Compound  Space group  System  Method  Remark  Result  measured
MoSe<sub>2</sub>  -  two-dimensional structure, uniaxial strain of -2.4% in the sheet plane, transverse to the shortest primitive vector  HSE03  -  conduction band minimum below the vacuum level 3.63 eV  -
BN  F-43m  -1.5% uniaxial strain along [111]  DFT-LDA  without LO-TO splitting  highest phonon wavenumber at q = 0 (without LO–TO splitting) 1122 cm-1  unstrained BN (F-43m): highest zone-centre phonon = 1054 cm⁻¹
Hf<sub>2</sub>MoTi  Fm-3m, cubic  -  PET-OMat-S (machine-learned potential)  -  enthalpy of formation 0.05 eV atom⁻¹  -
MoCaO<sub>3</sub>  Cmcm, orthorhombic  -  PW91  doubtful: it includes the strain energy of another functional's geometry  enthalpy of formation -2.34 eV atom⁻¹  MoCaO3 (Pnma): formation enthalpy = -1238 kJ/mol